Computed values

Formula; Symmetry; Case; Theory; Remark; Result; measured
ordered Hf0.75Zr0.25N; I4/mmm, #139; +1.2% biaxial strain parallel to (110); PBE; -; "unit cell dimension a 4.565 Å; c 9.216 Å; ρ 11.81 g cm⁻³; avg. NN distance rNN 2.277 Å; shortest center-to-vertex distance in the N coordination polyhedron 2.268 Å; distance from nitrogen to the furthest atom in its first coordination sphere 2.340 Å"; -
magnesium manganese zinc oxide Mg3MnZn2O6; P3m1, #156; P3m1-ordered, unlike-pair fraction 0%; PBEsol; -; "unit cell dimension a 3.281 Å; c 15.52 Å; ρ 4.069 g cm⁻³; avg. NN distance rNN 1.982 Å"; -
VO2; I4/mmm; -; PBE; -; "unit cell dimension a 9.876 Å; c 5.820 Å; ρ 1.941 g cm⁻³; avg. NN distance rNN 1.774 Å; closest interatomic contact involving vanadium 1.773 Å"; VO2 (monoclinic, P21/c): density = 4.65 g/cm³ (X-ray density)
rhombohedral LaGaO3; R-3c; +0.75% uniaxial strain along [0001]; PBE; -; "unit cell dimension a 5.586 Å; c 13.56 Å; ρ 6.977 g cm⁻³; avg. NN distance rNN 2.087 Å; shortest center-to-vertex distance in the La coordination polyhedron 2.410 Å; distance from lanthanum to the furthest atom in its first coordination sphere 2.410 Å"; "unstrained LaGaO3 (high-temperature, LaAlO3 type, R-3c): a = 5.579, c = 13.54 Å (high-temperature phase, hexagonal axes); unstrained LaGaO3 (perovskite, Pnma): density = 7.208 g/cm³ (from unit-cell volume)"
zinc-blende GaBi; F-43m; -; PBE; -; "unit cell dimension a 6.455 Å; ρ 6.883 g cm⁻³; avg. NN distance rNN 2.795 Å"; -
ordered Sn0.375Ge0.625; Pm, #6; -; r2SCAN; -; "unit cell dimension a 6.018 Å; lattice parameter b 4.256 Å; c 17.05 Å; ρ 5.473 g cm⁻³; avg. NN distance rNN 2.547 Å; β (conventional cell) 90.05 °"; -
beta-InSe; -; -1.5% biaxial strain parallel to (0001); PBE+D3(BJ); -; "unit cell dimension a 3.973 Å; c 16.93 Å; ρ 5.563 g cm⁻³; avg. NN distance rNN 2.648 Å; shortest center-to-vertex distance in the In coordination polyhedron 2.648 Å; distance from indium to the furthest atom in its first coordination sphere 2.790 Å"; "unstrained InSe (P63/mmc): a = 4.005, c = 16.64 Å; unstrained InSe (hexagonal, P63/mmc): density = 5.55 g/cm³"
intermetallic TaRuCo2; P4/mmm, #123; -; PBE; -; "unit cell dimension a 3.739 Å; c 3.715 Å; ρ 12.79 g cm⁻³; avg. NN distance rNN 2.635 Å"; -
In3PSb2; I4/mmm, #139; at p = 2 GPa; r2SCAN; -; "unit cell dimension a 4.143 Å; c 17.56 Å; ρ 6.820 g cm⁻³; avg. NN distance rNN 2.806 Å; shortest center-to-vertex distance in the In coordination polyhedron 2.674 Å; distance from indium to the furthest atom in its first coordination sphere 3.141 Å"; -
rocksalt YSe; -; -; PBEsol; -; "unit cell dimension a 5.684 Å; ρ 6.072 g cm⁻³; avg. NN distance rNN 2.842 Å; shortest center-to-vertex distance in the Y coordination polyhedron 2.842 Å; distance from yttrium to the furthest atom in its first coordination sphere 2.842 Å"; a = 5.701 Å (powder X-ray diffraction)
ordered GaP0.75As0.25; Cm, #8; under uniaxial strain of +3% in the [010] direction; PBE; -; "unit cell dimension a 13.01 Å; lattice parameter b 4.054 Å; c 6.754 Å; ρ 4.237 g cm⁻³; avg. NN distance rNN 2.395 Å; shortest center-to-vertex distance in the P coordination polyhedron 2.374 Å"; -
barium hafnium titanium oxide Ba3HfTi2O9; P4mm, #99; under uniaxial strain of -3% in the [001] direction; PBE; -; "unit cell dimension a 4.119 Å; c 11.96 Å; ρ 6.795 g cm⁻³; avg. NN distance rNN 2.170 Å; shortest center-to-vertex distance in the Hf coordination polyhedron 2.059 Å; distance from hafnium to the furthest atom in its first coordination sphere 2.103 Å"; -
intermetallic PdCo; P-3m1, #164; -; PBE; not the ground state; "unit cell dimension a 2.689 Å; c 8.517 Å; ρ 10.30 g cm⁻³; avg. NN distance rNN 2.527 Å; shortest center-to-vertex distance in the Pd coordination polyhedron 2.629 Å; distance from palladium to the furthest atom in its first coordination sphere 2.867 Å"; -
yttrium bismuth chromium oxide YBi3Cr4O14; R-3m, #166; -; PBE+U; -; "unit cell dimension a 7.221 Å; c 17.71 Å"; -
GeBr4; P-43m, #215; -; r²SCAN+D3(BJ); -; "unit cell dimension a 5.631 Å; ρ 3.649 g cm⁻³; avg. NN distance rNN 2.281 Å; shortest center-to-vertex distance in the Ge coordination polyhedron 2.281 Å; distance from germanium to the furthest atom in its first coordination sphere 2.281 Å"; -
platinum nickel silicide PtNiSi2; Pmn21, #31; -1.6% biaxial strain parallel to (001); LDA; -; "unit cell dimension a 3.430 Å; lattice parameter b 5.233 Å; c 5.825 Å; ρ 9.845 g cm⁻³; avg. NN distance rNN 2.325 Å; shortest center-to-vertex distance in the Si coordination polyhedron 2.319 Å"; -